Computed values

Ta2Ca2O7 (P2_1) was studied in r2SCAN, where its total magnetic moment per atom equals 0.00 Bohr magnetons per atom.
Within r2SCAN, FeMn2Nb2Si (Cmcm) is found to have a maximum local moment m_max of 2.31 μ_B and a ferromagnetic stabilization energy relative to the lowest competing magnetic order of -53 meV per magnetic atom.
AlNaGe2P4 (Pc) was studied in HSE06, where its computed smallest direct gap equals 1.74 eV and its computed E_gap with SO coupling equals 1.72 eV.
Sc2Hf3Ir3Cu2Sn2Sb3 (Imm2) was studied in r2SCAN, where its crystal density equals 10.44 g/cm3, its signed distance to the hull of all other phases (positive above) equals 19 meV atom⁻¹ and its atomisation energy per atom equals 5.55 eV atom⁻¹.
Within HSE06, ordered In0.5Ga1.5S3 (Pc) is found to have a computed smallest direct gap of 2.66 eV and a computed E_gap with SO coupling of 2.66 eV.
Within HSE06, Mg3BiN (P63/mmc) is found to have a computed energy band gap of 0.09 eV.
gamma′-V2O5 was studied in r2SCAN, where its shear modulus μ equals 21 GPa and its Young's modulus E equals 51 GPa.
Within r2SCAN, the RuNiSi2 (10-2) surface (P2_1) (without spin polarization) is found to have a surface energy γ of 1.96 J/m2.
Within r2SCAN, Ga3RhO6 (C2/m) is found to have a total magnetic moment per atom of 0.00 Bohr magnetons per atom.
Within r2SCAN, BeK2SiS4 (P2/c) is found to have an average surface energy of the equilibrium crystal shape of 0.19 J/m2, an area fraction of the dominant facet family in the Wulff shape of 41 %, an equilibrium crystal shape (ECS) flatness of 1.25, an elongation of the Wulff shape of 3.55, a sphericity of the Wulff shape of 0.74 and a 5 nm particle formation energy of -1.225 eV atom⁻¹.
Within HSE06, Pt4Br7F9 (P2) is found to have a computed energy band gap of 1.70 eV.
Within r2SCAN, CaNb2Se4 (Pbcm) is found to have a total magnetic moment per atom of 0.00 Bohr magnetons per atom.
Within r2SCAN+rVV10, the InBrF2 (0001) surface (P3_221) (remark: a learned potential puts a cut that couldn't be used 0.06 J/m² lower) is found to have an IE (semilocal DFT) of 8.88 eV and a semi-local DFT electron affinity (EA) of 6.68 eV.
ZrHfScBa3O8F (Amm2) was studied in HSE06, where its cell volume per atom equals 14.6 Å^3/atom.
Within r2SCAN, ordered Hf0.5Ti0.5O2 (I-4m2) is found to have a crystal density of 6.33 g/cm3 and an atomisation energy per atom of 7.26 eV atom⁻¹. Experiment gives Hf0.5Ti0.5O2 (Pbcn) a density of 7.21 g/cm³.
Sn2IrSi (P2_1/c) was studied in r2SCAN, where its shear modulus μ equals 50 GPa and its Young's modulus E equals 127 GPa.
Mg4K2Cs3F13 (I4/mmm) was studied in r2SCAN+rVV10, where its formation enthalpy equals -3.52 eV atom⁻¹.
Within the study of doping limits (r2SCAN+rVV10, against HSE06's band edges), ordered Sn0.1Ge0.9 (P2/c) is found to have a CBM energy minus n-type Fermi-level pinning energy of -0.58 eV and a p-type doping limit relative to the valence band maximum of -1.59 eV.
the monoclinic CdO2H2 (111) surface was studied in r2SCAN (remark: may be polar), where its surface energy γ equals 0.63 J/m2.
Ga2ScLu3Sr9O18 (P-3c1) was studied in r2SCAN, where its total magnetic moment per atom equals 0.00 Bohr magnetons per atom.
Within HSE06, TiO2 (P6_222) is found to have a total magnetic moment per atom of 0.00 Bohr magnetons per atom.
Ni4CaO8 (R-3m) was studied in r2SCAN+U+rVV10, where its cell volume per atom equals 11.8 Å^3/atom.
Cu3RhMg2 (R-3m) was studied in r2SCAN, where its shear modulus μ equals 48 GPa and its Young's modulus E equals 127 GPa.
Within r2SCAN, the ordered Mg0.5Zn0.5Se (100) surface (P-4m2) is found to have a surface energy γ of 0.47 J/m2.
tetragonal scheelite VBiO4 was studied in r2SCAN+rVV10, where its cell volume per atom equals 12.6 Å^3/atom. Experiment gives VBiO4 (Pbcn) a volume of 13.51 Å³/atom (diffraction).
RhBa2H2 (I4/mmm) was studied in r2SCAN+rVV10, where its sliding energy barrier equals 2.16 meV/Å^2 and its energy barrier for interlayer sliding at the more resistant gap if two exist equals 2.16 meV/Å^2.
Within r2SCAN, Sc2O3 (R-3c) is found to have a total magnetic moment per atom of 0.00 Bohr magnetons per atom.
Within r2SCAN+rVV10, BeSrBa2O4 (P2_1/m) is found to have a crystal density of 5.39 g/cm3, a signed distance to the hull of all other phases (positive above) of 85 meV atom⁻¹ and an atomisation energy per atom of 5.59 eV atom⁻¹.
Within r2SCAN, Sc3SbTe (P4/nmm) is found to have an average surface energy of the equilibrium crystal shape of 0.48 J/m2, an area fraction of the dominant facet family in the Wulff shape of 57 %, an equilibrium crystal shape (ECS) flatness of 2.84, an elongation of the Wulff shape of 1, a sphericity of the Wulff shape of 0.74 and a 5 nm particle formation energy of -0.941 eV atom⁻¹.
the marcasite-type RuSb2 (101) surface (Pnnm) was studied in RPBE (remark: on (101), nearest to Ru), where its DFT-RPBE H2 dissociation barrier starting from the gas-phase molecule equals 0.13 eV.
Within r2SCAN+rVV10, Zn9P2Se6 (Imm2) is found to have a cell volume per atom of 21.2 Å^3/atom.
Au2KRb4Br3 (P4/mmm) was studied in r2SCAN+rVV10, where its compression modulus equals 20 GPa.